Calculated properties

crystal & symmetry & case & method & remark & result & experiment \\
\hline
CuZrP$_2$ & P4/nmm & at p = 3 GPa & MN12-SX & - & DOS within ~0.2 eV of E$_F$ 0.261 states/eV per atom & - \\
K2NiCoH6 & P-3m1 & - & r2SCAN+rVV10 & - & DOS within ~0.2 eV of E$_F$ 0.257 states/eV per atom; spin polarisation of the electronic states near the Fermi level -100 %; highest spin moment of any atom 0.859 μ_B & - \\
Ag$_4$Si$_3$ & I4mm & - & BEEF-vdW & - & DOS within ~0.2 eV of E$_F$ 0.363 states/eV per atom & - \\
Hf$_2$S$_3$Te & P3m1 & at the lattice parameters of Pt$_2$S$_3$Te & r2SCAN+D3(BJ) & - & DOS within ~0.2 eV of E$_F$ 0.154 states/eV per atom; shear modulus (VRH average) 50.86 GPa; E$_{VRH}$ 132.0 GPa; elastic stiffness coefficient c$_{11}$ 168.2 GPa; elastic stiffness coefficient c$_{12}$ 54.82 GPa; elastic stiffness coefficient c$_{13}$ 89.76 GPa & - \\
SmIr3B & Pm-3m & - & PBEsol+U+SOC & - & DOS within ~0.2 eV of E$_F$ 0.522 states/eV per atom; highest spin moment of any atom 4.919 μ_B; magnitude of the largest atomic orbital magnetic moment 1.943 μ_B & - \\
Ir$_2$Rh$_3$Pt$_2$ & C2/m & - & vdW-DF2 & - & DOS within ~0.2 eV of E$_F$ 1.395 states/eV per atom & - \\
YAg$_2$Ga$_2$ & I4/mmm & at p = 2.5 GPa & vdW-DF & - & DOS within ~0.2 eV of E$_F$ 0.521 states/eV per atom & - \\
HfNiSi$_3$ & P2/m & (100) in-plane biaxial strain of +0.8% & HSE & - & DOS within ~0.2 eV of E$_F$ 0.149 states/eV per atom; energy difference ΔE with respect to the unstrained lattice 2.021 meV per atom; mean in-plane stress (negative in compression) 2.792 GPa & - \\
IrFe$_8$ & I4/mmm & - & SCAN+rVV10 & - & DOS within ~0.2 eV of E$_F$ 1.050 states/eV per atom; spin polarisation of the electronic states near the Fermi level -46.19 %; highest spin moment of any atom 2.634 μ_B & - \\
Cu2GeTe3 & Imm2 & +1% uniaxial strain along [001] & MS1 & - & DOS within ~0.2 eV of E$_F$ 0.161 states/eV per atom & - \\
Sc3As2S & P-3m1 & - & LDA+SOC & - & DOS within ~0.2 eV of E$_F$ 0.321 states/eV per atom & - \\
LaPdIn$_4$Ga$_2$ & P4/mmm & - & SCAN+rVV10 & - & DOS within ~0.2 eV of E$_F$ 0.276 states/eV per atom & - \\
Fe$_2$Pd$_2$Ni$_5$ & C2/m & - & r²SCAN & - & DOS within ~0.2 eV of E$_F$ 0.660 states/eV per atom; spin polarisation of the electronic states near the Fermi level -60.69 %; highest spin moment of any atom 3.234 μ_B & - \\
SrRuO3 & Imma & +1% biaxial strain in the (010) plane & r²SCAN & - & DOS within ~0.2 eV of E$_F$ 0.253 states/eV per atom; spin polarisation of the electronic states near the Fermi level -95.50 %; highest spin moment of any atom 1.430 μ_B; energy difference ΔE with respect to the unstrained lattice 2.603 meV per atom; mean in-plane stress (negative in compression) 3.779 GPa & unstrained SrRuO3 (Pnma): ordered moment 1.4 μB (for Ru, neutron powder diffraction) \\
Ir$_7$Sn & Fm$\bar{3}$m & at the lattice parameters of Ir$_7$Al & HSE & doubtful: the average over energy may be far from the value at the Fermi level itself, and can even change the other way & DOS within ~0.2 eV of E$_F$ 0.465 states/eV per atom & - \\
Ca$_2$N$_2$Br & C2/c & - & LDA & doubtful: the average over energy may be far from the value at the Fermi level itself, and can even change the other way & DOS within ~0.2 eV of E$_F$ 0.424 states/eV per atom & - \\